| compound | space group | case | theory | remark | incompressibility [GPa] | measured |
|---|---|---|---|---|---|---|
| Al3AsP2 | #156 | - | SevenNet-0 (machine-learned potential) | - | 83 | - |
| SSeSn2 | #166 | - | GGA-PBEsol | - | 58 | - |
| lanthanum mononitride (LaN) | #225 | on the lattice of InN | GGA-PBE | - | 352 | LaN (rocksalt (B1), Fm-3m): bulk modulus = 135 GPa (powder, 300 K, high-pressure XRD) |
| NiPd | P-6m2 | - | MACE-MPA-0 (machine-learned potential) | - | 168 | - |
| Al4AsP2Sb | #8 | on the lattice of Ga4P2AsSb | GFN1-xTB (tight binding) | - | 43 | - |
| tiemannite (mercury(II) selenide) | - | - | PBE+D3(BJ) | - | 48 | bulk modulus = 50 GPa (zincblende) |
| Al12NbTaW2 | #47 | - | PET-OMat-S (machine-learned potential) | - | 131 | - |
| VC | Fm-3m | on the lattice of TiC | GGA-PBEsol | - | 189 | - |
| C2N2Ti3V | #166 | - | GFN1-xTB (tight binding) | - | 245 | - |
| AsGa3P2 | #156 | on the lattice of In3P2As | MACE-MPA-0 (machine-learned potential) | - | 17 | - |
| Cl4CuNi | #65 | - | PET-OMat-S (machine-learned potential) | doubtful: it relaxed to a cell whose proportions differ from the given one's by over 8% | 20 | - |
| PtSe | #131 | - | r²SCAN | - | 118 | - |
| WC-type tantalum(III) nitride | - | - | AM05 | - | 366 | bulk modulus = 351 GPa (powder, in situ high-pressure X-ray diffraction) |
| Zr4Al2CN | P312 | - | PET-OMat-S (machine-learned potential) | - | 124 | - |
| Si5Sn | #156 | - | PET-MAD-S 1.6 (machine-learned potential) | - | 76 | - |
| lead(II) zirconate (PbZrO3) | #221 | on the lattice of PbTiO3 | GGA-PBE | - | 299 | unstrained PbZrO3 (orthorhombic (I), Pbam): bulk modulus = 154 GPa (K0' fixed at 4, Birch-Murnaghan fit, X-ray diffraction) |
| cubic FeSbV | - | - | PET-OMat-S (machine-learned potential) | - | 150 | - |
| AuLiS2 | #58 | - | GGA-PBEsol | - | 43 | - |
| fcc gold | - | - | GGA-PBEsol | - | 175 | bulk modulus = 166 GPa (298 K) |
| Sb2Te3 | R-3m | - | PBE+D3(BJ) | - | 40 | bulk modulus = 36.1 GPa (alpha, rhombohedral, powder, equation of state from earlier experiments) |
| Al5In3Sb8 | #8 | - | PET-OMat-S (machine-learned potential) | - | 44 | - |
| MoV2W | #225 | - | PET-OMat-S (machine-learned potential) | - | 228 | - |
| Sn5SSe2Te2 | Cm | - | PET-OMat-S (machine-learned potential) | - | 30 | - |
| cubic perovskite barium metatitanate | - | - | GGA-PBEsol | - | 180 | bulk modulus = 200 GPa (cubic perovskite) |